Computed values

Crystal  Space group  Case  Functional  Remark  Result  observed
CsInI2  R-3m  -  r2SCAN  -  direction-averaged hole mass m_h (harmonic mean) 1.564 mₑ  -
MgZn2O3  P-3m1  -  LDA  doubtful: it includes the strain energy of another functional's geometry  formation energy from the elements -2.07 eV atom⁻¹  -
In6GaAlAs8  R3m  -  PET-OMAD-S (machine-learned potential)  -  bulk modulus 55 GPa  -
AuSiP2  P-4m2  -  PBEsol  without LO-TO splitting  highest phonon wavenumber at q = 0 (without LO–TO splitting) 482 cm⁻¹  -
Ti2Nb2CN3  Amm2  -  r2SCAN  -  intrinsic resistivity at 300 K 69.2 μΩ-cm  -
Rb2VCl3F  Immm  +2.4% uniaxial deformation along [001], cell otherwise fixed  PBEsol+U  not the ground state  max. atomic spin moment m_s 2.706 μB  -
CaFe2O4-type strontium indate  -  -  HSE06  -  density 6.837 g/cm³; mean NN distance 2.219 Å; unit cell dimension a 9.844 Å; lattice parameter b 3.269 Å; c-axis length 11.51 Å; In-site bond length averaged over the 6 nearest neighbours 2.199 Å  a = 9.809, b = 3.265, c = 11.449 Å (diffraction, on the paper's own axes)
TaMo2CrO6  R3  -  PBEsol  doubtful  atomic volume 10.3 Å^3/atom  -
GeSi2  C2/m  -  r2SCAN  -  lowest zone-center optical phonon frequency (negative if imaginary) 110.9 cm⁻¹; directionally averaged lattice thermal conductivity κ_L at 300 K 56.07 W/mK; directionally averaged lattice thermal conductivity at 300 K without isotope scattering 63.76 W/mK  -
elpasolite cesium silver bismuth chloride  -  -  r²SCAN+D3(BJ)-ATM  -  static relative permittivity 10.5  -
CaYS2  P4/mmm  -  PBEsol  -  atomic volume 21.0 Å^3/atom  -
Zr2Te  P6_3/mmc  -  HSE06  without LO-TO splitting  highest phonon wavenumber at q = 0 (without LO–TO splitting) 239 cm⁻¹  -
IrCu3  I4/mmm  -  LDA+SOC  -  calculated VBM–CBM gap 0.00 eV  -
CoAg2Cu  P4/mmm  -  optPBE-vdW  -  lowest zone-center optical phonon frequency (negative if imaginary) 82.37 cm⁻¹  -
Sn2TaNbO7  Cm  -  HSE06  -  calculated VBM–CBM gap 2.57 eV  -
KNaMg2As2  P4mm  -  r²SCAN+D4  -  atomic volume 24.8 Å^3/atom  -
B19 VPt  -  -  optB88-vdW  -  formation energy from the elements -0.56 eV atom⁻¹  -
vacancy-ordered double perovskite cesium hexabromostannate  -  -  PBEsol  -  atomic volume 35.1 Å^3/atom  -
Zr3CuZn2  P4/mmm  -  PBEsol  -  average DOS within approximately ±0.2 eV of the Fermi level 0.815 states/eV per atom; Hill shear modulus 30.93 GPa; Hill-averaged Young's modulus 85.48 GPa; c11 141.5 GPa; c12 106.7 GPa; c13 113.3 GPa  -
CdGaAsS  R3m  -  HSE06  -  CBM effective mass 0.09 mₑ  -
NbW  P4/nmm  -  PET-OMAD-S (machine-learned potential)  -  bulk modulus 211 GPa  -
HfVSnS6  R3  -  r2SCAN  doubtful: it includes the strain energy of another functional's geometry  formation energy from the elements -1.00 eV atom⁻¹  -
BiSbSe3  R3m  at 3 GPa  HSE06+D3(BJ)  doubtful: the gap is so narrow that the bands may be crossed or inverted  calculated VBM–CBM gap 0.07 eV  -
FeB-type MnB  Pnma  +1% biaxial strain in the (100) plane  r2SCAN  -  magnetic moment 1.04 Bohr magnetons per atom  unstrained MnB (Pnma): saturation moment per atom 0.96 μB (extrapolated to 0 K)
PtCuAl  Imm2  -  PET-OMat-S (machine-learned potential)  without LO-TO splitting  highest phonon wavenumber at q = 0 (without LO–TO splitting) 273 cm⁻¹  -
CuAu-ordered copper indium sulfide  -  +0.5% (001) biaxial strain  LDA  without LO-TO splitting  highest phonon wavenumber at q = 0 (without LO–TO splitting) 316 cm⁻¹  unstrained CuInS2 (I-42d): highest zone-centre phonon 328 cm⁻¹ (infrared spectroscopy)
TaRu2Cu  I-4m2  -  PBEsol  -  mean ρ_0 × λ over crystal directions 9.149 10⁻¹⁶ Ω m²; ab-plane ρ × λ 8.118 10⁻¹⁶ Ω m²; (ρλ)_c 12.26 10⁻¹⁶ Ω m²; ν_VRH 0.338; longitudinal wave velocity of the polycrystalline aggregate 5.421 km/s; transverse elastic wave velocity in the polycrystal 2.682 km/s  -
MnNi7  Fm-3m  -2.25% (001) biaxial strain  r²SCAN+rVV10  -  magnetic moment 1.04 Bohr magnetons per atom  -
MnInNO  Pmc2_1  -  PBEsol  not the ground state  average DOS within approximately ±0.2 eV of the Fermi level 0.177 states/eV per atom; spin polarization near E_F 55.79 %; max. atomic spin moment m_s 3.877 μB  -
tetragonal antiperovskite Li2HOCl  -  -  AFQMC  -  energy of cohesion 3.807 eV atom⁻¹  -
LiYSe2  P-3m1  -  WC  -  CBM effective mass 0.53 mₑ  -
CaFeCoP2  I-4m2  -  HSE12s  -  average DOS within approximately ±0.2 eV of the Fermi level 0.222 states/eV per atom  -